compound; symmetry; experiment; theory; result
potassium hydrogen selenite; P-1; -; DFT (r2SCAN); V/N 14.2 Å^3/atom
LuTlTe2; R-3m; -; r2SCAN+rVV10; "average Bader charge of Tl 0.50 e; average Bader charge of Lu 1.80 e; average Bader charge of Te -1.15 e"
AlFe2La2; Cmmm; -; DFT (r2SCAN); "avg. Bader vol. (La) 24.1 Å³; avg. Bader vol. (Fe) 19.9 Å³; avg. Bader vol. (Al) 27.5 Å³"
Cu2MgO3; Pmmn; band gap 1.0 eV; hybrid DFT (HSE06); calculated energy gap 3.58 eV
BaSnS3; C2/c; -; r2SCAN+rVV10; conduction-band effective mass 0.96 m₀
C14 Laves phase Tc2Er; -; -; DFT (r2SCAN); (ρλ)_max (worst transport axis) 11.3 ×10⁻¹⁶ Ω m²
C12H16Cl4N2Pd; C2/m; -; r2SCAN+rVV10; ΔE(VB1–VB2) 0.00 eV
CeSrNa2F8; I-4m2; -; r2SCAN shifted to the HSE06 gap; "optical absorption edge at 1 μm⁻¹ (direct transitions only) 4.85 eV; calculated absorption threshold measured from the band-gap energy 0.12 eV; optical absorption edge at 10 μm⁻¹ (direct transitions only) 5.02 eV; direct absorption coefficient at 589 nm 0.00 per μm; theoretical maximum power conversion efficiency of a 0.5 μm thick solar cell from direct absorption 0.0 %"
defect chalcopyrite Al2CdTe4; I-4; -; r2SCAN+rVV10; elastic stiffness C16 0.5 GPa
C7H6CoN4; C2/c; -; r2SCAN+rVV10; "first-neighbor distance r(C–H) 1.08 Å; first-neighbor distance r(C–N) 1.34 Å; shortest C–C distance 1.39 Å; first-neighbor distance r(Co–N) 1.96 Å"
GaSm3C; Pm-3m; -; DFT (r2SCAN); "450 nm reflectance 55 %; 550 nm reflectance 48 %; 633 nm reflectance 50 %; 650 nm reflectance 50 %"
Mn2O3; R-3; Mn2O3 (Pbca): ordered moment 4.2 μB (for Mn, 2 K, neutron powder diffraction); hybrid DFT (HSE06); max. abs. magnetic moment per Mn atom (within atomic spheres) 4.49 μ_B
CrSbO5; C2/c; -; r2SCAN+U; size of the spin moment per chromium atom with spin-orbit interaction included 0.76 μ_B
ZnRu4V3; Pmmm; -; DFT (r2SCAN); total magnetic moment per atom 0.06 μB/atom
Ta2Tc; I4/mmm; -; DFT (r2SCAN); "average Bader charge of Ta 0.53 e; average Bader charge of Tc -1.06 e"
Pd6Fe2Sb; Fmmm; -; DFT (r2SCAN); "EFG tensor eigenvalue Vzz for Fe 1.61 ×10²¹ V/m²; η of the EFG at Fe 0.80; EFG tensor eigenvalue Vzz for Sb -2.99 ×10²¹ V/m²; η of the EFG at Sb 0.52; absolute value of the nuclear quadrupole coupling constant of antimony 39.2 MHz; highest ν_NQR(Sb) 11.2 MHz"